DFT results

rhombohedral cesium hexafluorobismuthate (CsBiF6) in R-3, +0.5% biaxial strain in the (0001) plane by PET-OMat-S (machine-learned potential) -> average volume per atom 21.3 A^3/atom; vs experiment: unstrained CsBiF6 (R-3): volume 18.78 Å³/atom (diffraction)
tetragonal RbAgO in I4/mmm, -0.5% biaxial strain in the (001) plane by MACE-MPA-0+D3(BJ) (machine-learned potential) -> average volume per atom 24.4 A^3/atom; vs experiment: unstrained RbAgO (I4/mmm): volume 23.74 Å³/atom (diffraction)
tetragonal Pb3SnSeTe3 in P4/mmm by PBEsol -> average volume per atom 31.4 A^3/atom
Li3As in P6/mmm by PBEsol -> average volume per atom 21.3 A^3/atom; vs experiment: Li3As (P63/mmc): volume 16.27 Å³/atom (diffraction)
GaSn3 in Fm-3m, at 6 GPa by CHGNet 0.3.0 (machine-learned potential) -> average volume per atom 23.0 A^3/atom
double perovskite LiLa2TaO6 by PBEsol -> average volume per atom 12.7 A^3/atom
orthorhombic ordered Sn0.25Ge0.25Si0.5O2 in Immm, -2% uniaxial strain along [100] by PBEsol -> average volume per atom 9.2 A^3/atom
tetragonal BaPd2CSe in P4mm, +1% biaxial strain in the (100) plane by LDA -> average volume per atom 18.5 A^3/atom
orthorhombic CsVF5 in Pmc21 by PBE+U -> average volume per atom 18.9 A^3/atom
rhombohedral ScYO3 in R-3c, at 5 GPa by PBE -> average volume per atom 13.7 A^3/atom
Ag2InSn in Cmmm, -1% biaxial strain in the (010) plane by r2SCAN -> average volume per atom 20.9 A^3/atom
hexagonal Ti2NiAl3 in P63/mmc by PBE -> average volume per atom 14.9 A^3/atom
rhombohedral AgCu2Al in R3m, at 4.5 GPa by r2SCAN -> average volume per atom 13.2 A^3/atom
rhombohedral KGdSeTe in R3m, +2.25% biaxial strain in the (0001) plane by MACE-MPA-0+D3(BJ) (machine-learned potential) -> average volume per atom 32.6 A^3/atom
trigonal MoReS4 in P-3m1, at 2 GPa by PBE+D3(BJ) -> average volume per atom 16.4 A^3/atom
monoclinic In3Se2S in Cm, +2% biaxial strain in the (100) plane by LDA -> average volume per atom 27.9 A^3/atom